According to HSE06 hybrid DFT, BeHCl (space group Cmc2_1) has a calculated bandgap of 6.81 eV. At the DFT (PBE) level, TbTa2B6 (space group P6/mmm) shows a shear elastic modulus of 197.6 GPa and an E-modulus of 471 GPa. According to r²SCAN+D4, (SF2)(CSOF4) (space group P1) has an atomic volume of 16.1 Å3/atom. According to r²SCAN+rVV10, Fe(OH)Cl2·H2O (space group P-1) has a net magnetization of 0.00 μB/atom. According to DFT (PBE), Li2HgPd2O4 (space group C2/m) has a calculated smallest direct gap of 1.05 eV. At the r²SCAN+U level, beta-RbCrCl3 (space group C2/m) shows a maximum local magnetic moment of 3.44 μB, a net magnetization of 0.00 T and an energy of the lowest non-ferromagnetic order relative to the ferromagnetic state of -33 meV per magnetic atom. At the r2SCAN meta-GGA level, Hf3Os3BeSi2 (space group P-62m) (species: Cu) shows an energy released on reaction with solid Cu of 0 eV per Cu atom and a relative mass increase Δm/m0 for the first Cu uptake step of 0.0 %. At the r2SCAN meta-GGA level, Pd4Al3Si (space group R3) shows a net magnetization of 0.00 μB/atom. According to r²SCAN+U, CoFe2F6 (space group C2/m) has a maximum local magnetic moment of 3.47 μB, a net magnetization of 0.55 T and an energy of the lowest non-ferromagnetic order relative to the ferromagnetic state of -19 meV per magnetic atom. At the r2SCAN meta-GGA level, FePO4 (space group P2) shows a calculated smallest direct gap of 2.52 eV. In the lab, ScIr (Pm-3m) shows a formation enthalpy of -0.9297 eV/atom (powder, direct synthesis calorimetry). At the DFT (PBE) level, CsCl-type ScIr shows a formation energy from the elements of -1.02 eV/atom. At the DFT (PBE) level, LaZn3P3 (space group P63/mmc) shows a ρ_calc of 4.89 g/cm3, a signed distance to the hull of all other phases (positive above) of -39 meV/atom and a cohesive energy of the solid of 3.21 eV/atom.